Computed values

Calculations on rhombohedral C3H12AlN (space group #160) with mBJ yield an electron effective mass of 1.45 electron masses. With DFT (r2SCAN), we obtain for Cs2KGaF6 (space group Fm-3m) (+3% uniaxial strain along [001]) an electron effective mass of 0.48 electron masses. Calculations on orthorhombic carbon diselenide (CSe2) (space group #64) (P = 3 GPa) with rVV10 yield an electron effective mass of 0.68 electron masses. Calculations on Sr4Zr3O10 (space group I4/mmm) (+1% uniaxial strain along [100]) with DFT (r2SCAN) yield an electron effective mass of 0.54 electron masses. With MS0, we obtain for tetragonal CClSb (space group #107) (P = 1.5 GPa) an electron effective mass of 0.83 electron masses. With DFT (PBEsol), we obtain for cubic cesium lead bromide (uniaxial [110] strain of +1%) (remark: doubtful: the result may have an error that comes from the set-up or the analysis) an electron effective mass of 0.20 electron masses. With DFT (PBEsol), we obtain for monoclinic Ca5MgTe5S (space group #8) (remark: doubtful) an electron effective mass of 0.37 electron masses. With mBJ, we obtain for hexagonal Al2CuAgO4 (space group #187) an electron effective mass of 0.92 electron masses. Calculations on triclinic C6H10N4O (space group #2) with rVV10 yield an electron effective mass of 2.62 electron masses. Calculations on Zn2CdHgSe4 (space group I-42m) with DFT (PBEsol) yield an electron effective mass of 0.04 electron masses. Calculations on trigonal Ge2MgS2Te (space group #164) with DFT (PBEsol) yield an electron effective mass of 0.22 electron masses. Calculations on C4H9NO4Se (space group Pc) (at 3 GPa) with HSE06+D3(BJ) yield an electron effective mass of 1.80 electron masses. With HSE06+D3, we obtain for PF3 (space group Ama2) an electron effective mass of 1.76 electron masses. With GLLB-SC, we obtain for rhombohedral MgSnH6 (space group #148) an electron effective mass of 0.34 electron masses. With DFT (PBEsol), we obtain for orthorhombic bismuth sulfide (Bi2S3) (space group #56) ((001)-plane biaxial strain: +2.4%) (remark: doubtful) an electron effective mass of 0.29 electron masses. Measurements on Bi2S3 (Pnma) find an electron mass of 0.76 m_e (polycrystal, 3.4e+19 carriers per cm³, 295 K). Calculations on triclinic C6H16Al2Cl4N2 (space group #2) (P = 1 GPa) with GLLB-SC yield an electron effective mass of 0.95 electron masses. Calculations on cubic NaLaCo4O8 (space group #216) with DFT (r2SCAN) yield an electron effective mass of 1.17 electron masses. Calculations on LaIn2BiSe4 (space group P2/m) with DFT (r2SCAN) (remark: doubtful: the gap is so narrow that the bands may be inverted) yield an electron effective mass of 0.16 electron masses. With DFT (PBEsol), we obtain for monoclinic CdAl4SbAs3Se (space group #6) (+2.25% (100) biaxial strain, out-of-plane dimension fixed) an electron effective mass of 0.08 electron masses. Calculations on hexagonal Mg2Sc2O5 (space group #194) with vdW-DF2 yield an electron effective mass of 0.81 electron masses. With DFT (r2SCAN), we obtain for tetragonal bismuth oxyselenide (Bi2O2Se) (space group #139) (uniaxial [100] strain of +0.75%) (remark: doubtful: the result may have an error that comes from the set-up or the analysis) an electron effective mass of 0.18 electron masses. As measured, unstrained Bi2O2Se (tetragonal anti-ThCr2Si2 type, I4/mmm) has an electron mass of 0.17 m_e (single crystal, in the basal plane, Shubnikov-de Haas). Calculations on LiH3NI (space group P21) with HSE06+D3 yield an electron effective mass of 0.39 electron masses. Calculations on C6H8Cl2N2Pd (space group P2/c) (+2% biaxial strain in the (010) plane, other dimensions held) with BEEF-vdW yield an electron effective mass of 1.83 electron masses. Calculations on trigonal Pb2Hg2SSe3 (space group #156) with hybrid DFT (HSE06) yield an electron effective mass of 0.23 electron masses. Calculations on orthorhombic tantalum(V) nitride ((100)-plane biaxial strain: +1%) with WC yield an electron effective mass of 0.39 electron masses. Calculations on wurtzite gallium arsenide ((11-20)-plane biaxial strain: +1.5%) with DFT (r2SCAN) yield an electron effective mass of 0.04 electron masses. When unstrained GaAs (zinc blende, F-43m) is measured, the electron mass is 0.067 m_e (literature value). Calculations on orthorhombic Zn3SeTe2 (space group #21) ((001)-plane biaxial strain: -0.75%) with DFT (r2SCAN) yield an electron effective mass of 0.09 electron masses. With DFT (PBEsol), we obtain for monoclinic Au2HgSiS3Se (space group #8) (remark: doubtful: the gap is so narrow that the bands may be inverted) an electron effective mass of 0.29 electron masses. Calculations on Ti4Rh4Sb3As (space group P-43m) with DFT (PBEsol) yield an electron effective mass of 0.62 electron masses. With HSEsol, we obtain for triclinic C4H8N10O8 (space group #2) (P = 4.5 GPa) (remark: doubtful) an electron effective mass of 3.55 electron masses. With r²SCAN+D3(BJ), we obtain for C6H16B2Cl4N2 (space group P-1) (+3% biaxial strain in the (001) plane) an electron effective mass of 1.10 electron masses. Calculations on TlAt (space group Fm-3m) with PBEsol+SOC yield an electron effective mass of 0.14 electron masses.